Calculated properties

r2SCAN run on Sr2GaSi3 (P3m1) finished: ρ = 3.89 g/cm^3, ΔE vs. competing phases = 21 meV per atom, E_coh per atom = 3.87 eV/atom, density of states at the Fermi level = 0.28 per eV per atom
r2SCAN+D4 run on BSeBr (No. 4) finished: ρ = 3.58 g/cm^3, ΔE vs. competing phases = 57 meV per atom
r2SCAN run on Na3IrH6 (P21/c) finished: total magnetic moment per atom = 0.00 μB per atom
r2SCAN run on Tl2TeO3 (No. 143) finished: total magnetic moment per atom = 0.00 μB per atom
r2SCAN run on Na2SiN2 (No. 72) finished: ΔHf = -0.77 eV/atom
r2SCAN+rVV10 run on Ti2O3(C2O4) (P2/m) finished: ΔHf = -2.30 eV/atom
HSE06, on the structure from r2SCAN run on rubidium tungsten molybdenum oxide Rb6W2MoO12 (No. 12) finished: ε∞ (HSE06) = 2.51
r2SCAN+rVV10 run on AuPF2 (No. 122) finished: ρ = 4.72 g/cm^3, ΔE vs. competing phases = 225 meV per atom, E_coh per atom = 3.79 eV/atom
r2SCAN run on Al2SnO(BO3)2 (No. 148) finished: electronic dielectric constant = 2.90
r2SCAN run on yttrium technetium boride YTcB2 (No. 62) finished: volume per atom = 12.6 Å³ per atom
r2SCAN run on zinc vanadium nitride Zn2VN3 (No. 36) finished: ΔHf = -0.59 eV/atom
HSE06 run on InBN2 (No. 166) finished: volume per atom = 12.4 Å³ per atom
r2SCAN+rVV10 run on InSCl (Pmmn) finished: ΔHf = -1.07 eV/atom
r2SCAN+rVV10 run on KTlBi2S4 (Imma) finished: maximum eigenvalue of the hole effective-mass tensor = 0.23 m_0, splitting between the top two valence bands at the VBM = 0.20 eV, minimum CB to CB+1 separation ΔE_min around the CBM = 0.08 eV, minimum VB1–VB2 splitting over states near the VBM = 0.17 eV, heaviest directional mass among electrons and holes = 0.56 m_0
r2SCAN, for the best-conducting or the mean polarisation run on bismuth platinum selenide BiPtSe (No. 198) finished: lowest plasmon energy ħω_p (highest-conductivity or averaged polarization) = 18.53 eV
PBEsol run on cubic BP finished: thermal pressure coefficient at 300 K (PBEsol) = 1.50 MPa/K, abs(mean αL) (PBEsol, 300 K) = 3.0 ×10⁻⁶ K⁻¹
PBEsol run on BaAgSn3 intermetallic (No. 107) finished: e-ph-limited resistivity at 300 K, minimised over current direction = 13.82 uOhm cm, maximum-to-minimum directional resistivity ratio = 6.65, resistivity due to phonon scattering at 77 K, calculated with Ziman's formula = 4.19 uOhm cm, temperature coefficient of the phonon-limited resistivity at 300 K = 0.34 % per K, Drude relaxation time at 300 K = 12.3 fs, DFT-PBEsol intraband plasma frequency = 4.55 eV
r2SCAN+rVV10 run on calcium chloride CaCl2 (No. 129), NSP calculation finished: volume per atom = 23.7 Å³ per atom [experiment: CaCl2 (Pnnm): volume = 28.09 Å³/atom (diffraction)]
r2SCAN run on KTl(SeH)2 (I4/m) finished: max(⟨me*⟩, ⟨mh*⟩) = 0.85 m_0
r2SCAN run on Ti2Mo3H2 (I4/mmm) finished: ρ = 7.65 g/cm^3, ΔE vs. competing phases = 64 meV per atom, E_coh per atom = 4.67 eV/atom, density of states at the Fermi level = 0.50 per eV per atom
r2SCAN+rVV10 run on InGaHfS5 (R3m) finished: volume per atom = 22.3 Å³ per atom
r2SCAN run on lithium indium rhodium oxide LiInRh4O8 (No. 216) finished: r2SCAN high-frequency relative permittivity = 7.29
r2SCAN run on Ba2CuScO4 (P4/mmm) finished: ΔHf = -2.80 eV/atom
r2SCAN+rVV10 run on Rb2KGe3Cl9 (No. 11) finished: ΔHf = -1.56 eV/atom
r2SCAN+D4 run on Ga4P3SCl (Pmn21) finished: ΔHf = -0.71 eV/atom
r2SCAN+rVV10 run on Chevrel-phase AgMo6S8 finished: max. eigenvalue of the ωp tensor = 1.96 eV, plasma frequency anisotropy (ωp,max − ωp,min) = 0.35 eV
r2SCAN run on thallium iron fluoride TlFeF4 (No. 123) (remark: or more) finished: m*e along the heaviest axis = 50 m_0
r2SCAN run on niobium iron carbide Nb2FeC (No. 194) finished: total magnetic moment per atom = 0.53 μB per atom
r2SCAN run on KBeB3N4 (Pmc21) finished: ρ = 1.86 g/cm^3, ΔE vs. competing phases = -11 meV per atom, E_coh per atom = 5.96 eV/atom
r2SCAN run on Mg2Zr2C (P-3m1) finished: volume per atom = 19.9 Å³ per atom
PBEsol run on shandite-type Ni3Sn2S2 (R-3m) finished: e-ph-limited resistivity at 300 K, minimised over current direction = 33.94 uOhm cm, maximum-to-minimum directional resistivity ratio = 2.29, resistivity due to phonon scattering at 77 K, calculated with Ziman's formula = 7.07 uOhm cm, temperature coefficient of the phonon-limited resistivity at 300 K = 0.364 % per K, Drude relaxation time at 300 K = 11.8 fs, DFT-PBEsol intraband plasma frequency = 3.16 eV
PBEsol, quasi-harmonic to first order run on NiHg3In (R-3m) finished: direction-averaged linear CTE at 300 K from PBEsol = 15.1 ×10⁻⁶ K⁻¹, average αL (PBEsol, 300–1000 K) = 15.6 ×10⁻⁶ K⁻¹, mode-averaged Grüneisen parameter at 300 K calculated with the PBEsol functional = 1.74, thermal pressure coefficient αK_T at 300 K (PBEsol) = 3.27 MPa/K